First-principles data

Experimentally, PtTe (R-3m) has a highest zone-centre phonon of 185.1 cm⁻¹ (film, Raman). At the rev-vdW-DF2 level, PtTe [R-3m] (+1.2% uniaxial strain along [1-100]) (remark: without LO-TO splitting) shows a highest-frequency Γ mode without LO–TO splitting of 170 cm⁻¹. At the DFT-PBEsol level, MgHg3S2Se2 [Fmm2] (remark: without LO-TO splitting) shows a highest-frequency Γ mode without LO–TO splitting of 327 cm⁻¹. According to hybrid DFT (HSE06), Cd5Hg3S8 [P3m1] (remark: without LO-TO splitting) has a highest-frequency Γ mode without LO–TO splitting of 294 cm⁻¹. At the hybrid DFT (HSE06) level, monoclinic BiSbS3 [P21/m, No. 11] (remark: without LO-TO splitting) shows a highest-frequency Γ mode without LO–TO splitting of 331 cm⁻¹. At the DFT-PBEsol level, SrCa4CdS6 [C2/m] (remark: without LO-TO splitting) shows a highest-frequency Γ mode without LO–TO splitting of 269 cm⁻¹. According to PET-MAD-S 1.6 (machine-learned potential), Cu2SnTe3 [Imm2] (-0.8% biaxial strain in the (001) plane) (remark: without LO-TO splitting) has a highest-frequency Γ mode without LO–TO splitting of 187 cm⁻¹. At the DFT (r2SCAN) level, RbLaSnBr6 [P312] (-1% biaxial strain in the (11-20) plane) (remark: without LO-TO splitting) shows a highest-frequency Γ mode without LO–TO splitting of 164 cm⁻¹. According to DFT-PBEsol, tetragonal ZrNi6Al [P4/mmm, No. 123] (remark: without LO-TO splitting) has a highest-frequency Γ mode without LO–TO splitting of 337 cm⁻¹. According to PET-OMat-S (machine-learned potential), cubic V2Pd [Fd-3m, No. 227] (remark: without LO-TO splitting) has a highest-frequency Γ mode without LO–TO splitting of 348 cm⁻¹. At the DFT-PBEsol level, rhombohedral ScAlN2 [R-3m, No. 166] (remark: without LO-TO splitting) shows a highest-frequency Γ mode without LO–TO splitting of 739 cm⁻¹. At the DFT-PBEsol level, orthorhombic In3NbO4 [Imm2, No. 44] (remark: without LO-TO splitting) shows a highest-frequency Γ mode without LO–TO splitting of 793 cm⁻¹. At the PET-MAD-S 1.6 (machine-learned potential) level, orthorhombic Cs2AgF3 [Immm, No. 71] (remark: without LO-TO splitting) shows a highest-frequency Γ mode without LO–TO splitting of 230 cm⁻¹. At the DFT (r2SCAN) level, tetragonal Hf2GaSb3 [P-4m2, No. 115] (remark: without LO-TO splitting) shows a highest-frequency Γ mode without LO–TO splitting of 194 cm⁻¹. According to DFT-PBEsol, tetragonal InGa4P2Sb3 [I-4m2, No. 119] (remark: without LO-TO splitting) has a highest-frequency Γ mode without LO–TO splitting of 313 cm⁻¹. According to DFT-PBEsol, trigonal SrNiSeO6 [P312, No. 149] (remark: without LO-TO splitting) has a highest-frequency Γ mode without LO–TO splitting of 699 cm⁻¹. Measurements on SiO2 (P41212) find a highest zone-centre phonon of 1196 cm⁻¹ (powder, infrared spectroscopy). According to DFT (r2SCAN), low cristobalite (SiO2) (remark: without LO-TO splitting) has a highest-frequency Γ mode without LO–TO splitting of 1203 cm⁻¹. According to hybrid DFT (HSE06), tetragonal TaRh2Ga [I4/mmm, No. 139] (remark: without LO-TO splitting) has a highest-frequency Γ mode without LO–TO splitting of 233 cm⁻¹. According to hybrid DFT (HSE06), tetragonal MgFePt2 [P4/mmm, No. 123] (+0.5% (001) biaxial strain) (remark: without LO-TO splitting) has a highest-frequency Γ mode without LO–TO splitting of 300 cm⁻¹. At the DFT (r2SCAN) level, CuZnIn [F-43m] (on the lattice of PtZnIn) (remark: without LO-TO splitting) shows a highest-frequency Γ mode without LO–TO splitting of 151 cm⁻¹. At the DFT-PBEsol level, monoclinic Mg2TiGeO6 [C2/m, No. 12] (cell parameters taken from Mg2SiGeO6) (remark: without LO-TO splitting) shows a highest-frequency Γ mode without LO–TO splitting of 804 cm⁻¹. According to DFT (r2SCAN), orthorhombic SrB2Se4 [Cccm, No. 66] (remark: without LO-TO splitting) has a highest-frequency Γ mode without LO–TO splitting of 719 cm⁻¹. At the PET-MAD-S 1.6 (machine-learned potential) level, CaCo2Si2 [I4/mmm] (remark: without LO-TO splitting) shows a highest-frequency Γ mode without LO–TO splitting of 391 cm⁻¹. At the PET-OMat-S (machine-learned potential) level, Cu3Au-type Pt3In (remark: without LO-TO splitting) shows a highest-frequency Γ mode without LO–TO splitting of 175 cm⁻¹. At the EAM (force field) level, orthorhombic Pd4Au [Immm, No. 71] (+1.5% (010) biaxial strain) (remark: without LO-TO splitting) shows a highest-frequency Γ mode without LO–TO splitting of 193 cm⁻¹.